{"compound": "VTaC", "space_group": "P2₁/m, No. 11", "method": "DFT-r2SCAN", "V/N [A^3/atom]": 12.4}
{"compound": "L12 Ni₃Fe", "experimental value": "saturation moment per atom 1.2 μB (Cu3Au type, 0 K, ordered state)", "method": "DFT (LDA)", "net magnetization [μ_B/atom]": 1.14}
{"compound": "MgHgZn2Se4", "space_group": "R3m", "system": "on the lattice of MgHgZn2S4", "method": "DFT-HSE06", "theoretical Eg (direct) [eV]": 1.685}
{"compound": "BSi₂As", "space_group": "I4̄2d, No. 122", "system": "under biaxial strain of +1% in the (100) plane, other dimensions fixed", "method": "MACE-MPA-0 (machine-learned potential)", "softest optical mode frequency at q = 0 (negative if unstable) [cm^-1]": 92.78}
{"compound": "CdZn₅S₄Se₂", "space_group": "P3m1, No. 156", "system": "+4.5% shear deformation between [0001] and [112̄0]", "method": "DFT-r2SCAN", "softest optical mode frequency at q = 0 (negative if unstable) [cm^-1]": 30.65, "average high-frequency dielectric constant": 5.780, "polarization-averaged long-wavelength refractive index": 2.404}
{"compound": "PbTi4O9", "space_group": "C2", "method": "DFT-r2SCAN", "remark": "without LO-TO splitting", "maximum zone-center phonon frequency (no LO-TO splitting) [cm^-1]": 863}
{"compound": "Ti₆PdPt", "space_group": "Pm3̄, No. 200", "system": "(110) in-plane biaxial strain of +1.5%", "method": "PET-OMat-S (machine-learned potential)", "remark": "without LO-TO splitting", "maximum zone-center phonon frequency (no LO-TO splitting) [cm^-1]": 314}
{"compound": "Al4Se3SH4", "space_group": "P1", "method": "HSE06+D3(BJ)", "enthalpy of formation [eV/atom]": -0.54}
{"compound": "hydrogen", "space_group": "Pa3̄, No. 205", "system": "4 GPa", "experimental value": "H2 (solid, P63/mmc): optical gap 10.9 eV (electronic excitation threshold at zero pressure)", "method": "GW (G₀W₀@r²SCAN)", "theoretical band gap Eg [eV]": 13.15}
{"compound": "CdMgPtSb", "space_group": "F4̄3m, No. 216", "method": "DFT-PBEsol", "V/N [A^3/atom]": 19.4}
{"compound": "rutile germanium oxide", "space_group": "P4₂/mnm, No. 136", "system": "+3% shear deformation between [001] and [110]", "experimental value": "unstrained GeO2 (rutile, P42/mnm): band gap 4.68 eV", "method": "SOGGA11", "theoretical Eg (direct) [eV]": 2.146}
{"compound": "MgAlIn2", "space_group": "F222", "method": "DFT-PBEsol", "density of states N(E) averaged over approximately EF ± 0.4 eV [states/eV per atom]": 0.409, "maximum phonon frequency at Γ (simulation cell) [cm^-1]": 209.6, "ΔH_mix relative to MgIn₃ (I4/mmm) and MgAl₃ (I4/mmm) [meV/atom]": 55.55}
{"compound": "B2 RhMn", "system": "in the unit cell of RhGa", "method": "r²SCAN+SOC", "net magnetization [μ_B/atom]": 2.06}
{"compound": "V₂SnWS₈", "space_group": "Pmm2, No. 25", "method": "DFT-r2SCAN", "net magnetization [μ_B/atom]": 0.15}
{"compound": "TiPdCu", "space_group": "I4mm, No. 107", "method": "DFT-PBEsol", "V/N [A^3/atom]": 13.9}
{"compound": "ScSb2", "space_group": "I4/mcm", "method": "DFT-PBEsol", "bulk elastic modulus [GPa]": 72}
{"compound": "CaTiGa", "space_group": "P4/nmm", "method": "DFT-HSE06", "enthalpy of formation [eV/atom]": -0.27}
{"compound": "Sn3Ge2Si7", "space_group": "Cm", "method": "PET-OMat-S (machine-learned potential)", "remark": "without LO-TO splitting", "maximum zone-center phonon frequency (no LO-TO splitting) [cm^-1]": 454}
{"compound": "2H-MoTe2", "space_group": "P63/mmc", "system": "+3.6% shear strain between [11-20] and [0001]", "experimental value": "unstrained MoTe2 (P63/mmc): highest zone-centre phonon 290 cm⁻¹ (micro-Raman)", "method": "vdW-DF-cx", "remark": "without LO-TO splitting", "maximum zone-center phonon frequency (no LO-TO splitting) [cm^-1]": 292}
{"compound": "Pb3ZnSTeSe2", "space_group": "Amm2", "method": "r²SCAN+rVV10+SOC", "electron effective mass m* [m₀]": 0.20}
{"compound": "beta-tungsten diphosphide", "system": "(001) in-plane biaxial strain of -1%", "method": "DFT-PBEsol", "softest optical mode frequency at q = 0 (negative if unstable) [cm^-1]": 167.3}
{"compound": "Sc₃AlN₄", "space_group": "Pm3̄m, No. 221", "system": "(001) in-plane biaxial strain of +1.5%", "method": "PET-OMat-S (machine-learned potential)", "E_strain [meV/atom]": 6.083, "average in-plane normal stress (+ tensile, − compressive) [GPa]": 5.760}
{"compound": "Sc₂N", "space_group": "R3̄m, No. 166", "method": "PET-OMat-S (machine-learned potential)", "bulk elastic modulus [GPa]": 93}
{"compound": "YSc3O6", "space_group": "R-3", "method": "r²SCAN+D3(BJ)-ATM", "enthalpy of formation [eV/atom]": -3.79}
{"compound": "Ta₃Mo₂", "space_group": "R3̄m, No. 166", "method": "vdW-DF3-opt2", "V/N [A^3/atom]": 16.8}
{"compound": "TaCr₂", "space_group": "Fd3̄m, No. 227", "experimental value": "TaCr2 (P63/mmc): volume 14.11 Å³/atom (diffraction)", "method": "DFT-HSE06", "V/N [A^3/atom]": 13.5}
{"compound": "Ti4C3O", "space_group": "Cmmm", "method": "optPBE-vdW", "V/N [A^3/atom]": 10.2}
{"compound": "Ti₆W₃NiPd₂", "space_group": "Immm, No. 71", "method": "SevenNet-l3i5 (machine-learned potential)", "enthalpy of formation [eV/atom]": -0.34}
{"compound": "VW", "space_group": "Fd-3m", "method": "DFT-PBEsol", "c44 [GPa]": 59.15, "ν (Hill average)": 0.372, "isotropic aggregate VP [km s⁻¹]": 5.133, "transverse acoustic velocity vT in polycrystalline form [km s⁻¹]": 2.319, "Debye temperature from elastic constants [K]": 320.3}
{"compound": "Y2CuZnP2O2", "space_group": "P-4m2", "method": "DFT-HSE06", "theoretical band gap Eg [eV]": 0.00}
{"compound": "LaIrZn", "space_group": "P-6m2", "method": "WC", "enthalpy of formation [eV/atom]": -0.51}
{"compound": "NbReMo₂Se₈", "space_group": "Pmm2, No. 25", "method": "DFT-HSE06", "theoretical band gap Eg [eV]": 0.00}